First-principles data

| crystal | symmetry | system | functional | computed E$_{gap}$ [eV] | experiment |
|---|---|---|---|---|---|
| NbSiSe | P4/nmm | 2D sheet, 1-layer-thick film | HSE06+D3(BJ) | 0.00 | - |
| Ti$_{3}$RhPt$_{2}$ | - | slab model of the (110) surface, t$_{film}$ ≈ 8 Å, surface ∥ parent {110}_tet, Au replacing the outermost Pt | HSE06 | 0.00 | - |
| NbPd | - | slab model of the (100) surface, ca. 9 Å thick, in the ordered crystal's own setting | LDA | 0.00 | - |
| Rb$_{2}$CdSbH(010) | P2$_{1}$/m | film thickness 7.1 Å | r²SCAN+SOC | 1.26 | - |
| Ta$_{2}$WTiC$_{4}$(100) | I$\bar{4}$m2 | film thickness 4.4 Å | HSE06 | 0.00 | - |
| Ta5NbC3Se6 | Cm | - | r²SCAN-L | 0.00 | - |
| RuAl2 | Fddd | (100) surface, 5.9 Å film | HSE06 | 0.00 | bulk RuAl2 (Fddd): band gap = 0.3 eV (polycrystal, 95% dense, Arrhenius fit of resistivity above 500 K) |
| Mo$_{3}$VSe$_{7}$Te | Cm | - | HSEsol | 0.00 | - |
| As$_{2}$SSe$_{2}$ | R$\bar{3}$m | - | rev-vdW-DF2 | 0.30 | As2SSe2 (amorphous): optical gap = 1.62 eV (298 K, glass; edge at 15% transmission, 0.178 cm thick (absorption about 8 cm-1), optical transmission) |
| Pd5Sn | C2/m | - | HSE06 | 0.00 | - |
| ordered ZrPtSn$_{0.5}$Si$_{0.5}$ | R3m | - | HSE06 | 1.45 | - |
| AuCu2Zn | I4/mmm | - | rMS-RPBEl | 0.00 | - |
| CsPbTlCl$_{6}$(11$\bar{2}$0) | P312 | film thickness 3.6 Å | r2SCAN | 2.80 | - |
| CaBi2F8 | - | (100) film, about 8 Å thick (on the ordered crystal's own axes) | HISS | 6.30 | - |
| Mg$_{5}$Zn(11$\bar{2}$0) | P$\bar{6}$m2 | film thickness 6.3 Å | HSE06 | 0.00 | - |
| Ta3Mo | Immm | (010) surface, 4.6 Å film | HSE06 | 0.00 | - |
| BeCd$_{3}$HgS$_{5}$ | P1 | - | GW (G₀W₀@PBEsol) | 1.96 | - |
| IrCo$_{5}$Al$_{6}$(010) | Cmmm | film thickness 6.1 Å | HSE06 | 0.00 | - |
| KCdBiCl6 | P312 | (11-20) surface, 3.5 Å film | HSE06 | 3.96 | - |
| wurtz-stannite Ag$_{2}$CdSnS$_{4}$ | - | - | TASK | 1.52 | - |
| Pt$_{3}$Cu$_{4}$Pb | P$\bar{1}$ | - | r2SCAN | 0.00 | - |
| KNa2VO4 | - | (100) film, about 14 Å thick (on the ordered crystal's own axes), with S for the outermost O | HSE06 | 3.19 | - |
| ZrPdAg(11$\bar{2}$0) | P6$_{3}$/mmc | film thickness 7.1 Å | HSE03 | 0.00 | - |
| titanium trisulphide (TiS$_{3}$) | Cmcm | 2D sheet, N = 3 layers | rVV10 | 0.27 | bulk TiS3 (P21/m): optical gap = 1.0 eV (rounded literature value) |
| MgCdTeS | Cm | - | PBEsol | 1.21 | - |
| Rh$_{2}$Co$_{3}$Ni | C2/m | - | LDA | 0.00 | - |
| InGa$_{2}$As$_{2}$Sb(100) | Imm2 | film thickness 8.4 Å | r2SCAN | 1.16 | - |
| In2PBi | I-42d | (110) surface, 4.5 Å film | evGW0@r²SCAN | 2.72 | - |
| Sc$_{3}$RhGaAl$_{2}$Sn$_{2}$ | - | slab model of the (010) surface, approximately 12 Å in thickness, {10-10}-oriented with respect to the parent hexagonal axes | BEEF-vdW | 0.00 | - |
| Hf$_{4}$TaN$_{4}$(100) | I4/m | film thickness 14.0 Å | r2SCAN | 0.00 | - |
| 1T'-TaTe2 | C2/m | - | HSE06+D3(BJ) | 0.00 | band gap = 0 eV (metallic, no gap) |
| Y$_{2}$Sc$_{2}$CSn$_{2}$ | I4/mmm | - | sX-LDA | 0.00 | - |